Simulation summary

compound & space group & system & method & remark & result & experimental value \\
\hline
In$_2$SeBr$_4$ & I4/mmm & - & SCAN+rVV10 & - & average volume per atom 33.4 Å3/atom & - \\
La$_2$AuAl$_7$ & P4mm & - & PBEsol & - & intrinsic resistivity at 300 K 40.1 uOhm cm & - \\
BAl$_2$PAs$_2$ & Immm & - & r²SCAN & without LO-TO splitting & highest phonon wavenumber at q = 0 (without LO–TO splitting) 363 cm^-1 & - \\
Y$_2$SiMoO$_8$ & I-4 & - & r²SCAN & - & average volume per atom 11.6 Å3/atom & - \\
SrGa2O4 & Pnma & - & r²SCAN & - & average volume per atom 11.0 Å3/atom & SrGa2O4 (P21/c): volume = 14.42 Å³/atom (diffraction) \\
La2Au3Si & Pmm2 & - & HSE06 & - & mean density of states in a window of roughly ±0.2 eV centred on E$_F$ 0.447 states/eV per atom & - \\
Ir$_2$CoNi & C2/m & - & LDA+SOC & - & mean density of states in a window of roughly ±0.2 eV centred on E$_F$ 1.480 states/eV per atom; highest spin moment of any atom 1.375 Bohr magnetons; magnitude of the largest atomic orbital magnetic moment 0.079 Bohr magnetons & - \\
Cs$_2$WO$_4$ & I-42m & - & r²SCAN & without LO-TO splitting & highest phonon wavenumber at q = 0 (without LO–TO splitting) 934 cm^-1 & - \\
Nb$_3$Cu$_2$Al & P4/mmm & - & PET-OMat-S (machine-learned potential) & - & bulk modulus B 153 GPa & - \\
Mo2TiS3Se3 & P3m1 & on the lattice of Hf2TiS3Se3 & rVV10 & without LO-TO splitting & highest phonon wavenumber at q = 0 (without LO–TO splitting) 299 cm^-1 & - \\
Sc$_6$CoNi$_3$Zn$_2$ & I4mm & - & r²SCAN & doubtful: the cells may be in different spin or electronic states, so their differences needn't come from the stated change & mean density of states in a window of roughly ±0.4 eV centred on E$_F$ 0.636 states/eV per atom; Γ-point frequency of the computational cell's topmost phonon branch 274.4 cm^-1; enthalpy of mixing ΔH$_{mix}$ from the P4/mmm end members Sc$_3$Co$_2$Zn and Sc$_3$Ni$_2$Zn 19.07 meV/atom & - \\
L10 NiFe & P4/mmm & uniaxial [100] strain of -3% & EAM (force field) & - & lowest zone-centre optic mode frequency (negative when imaginary) 355.6 cm^-1 & - \\
ordered Mg$_{0.5}$Zn$_{0.5}$SnAs$_2$ & I-4 & - & r²SCAN & - & reciprocal of the direction-averaged inverse hole effective mass 0.130 m0 & - \\
K$_2$HgSiS$_4$ & I-42m & - & WC & - & average volume per atom 27.7 Å3/atom & - \\
AlB3N4 & Cm & +0.8% uniaxial strain along [100] & PBEsol on HSE06 bands + spin-orbit coupling & - & longitudinal electron mobility (parallel to stress, 300 K) 63.49 cm² V⁻¹ s⁻¹ & - \\
Al$_3$BP$_4$ & Cm & - & PET-OMAD-S (machine-learned potential) & - & average volume per atom 18.1 Å3/atom & - \\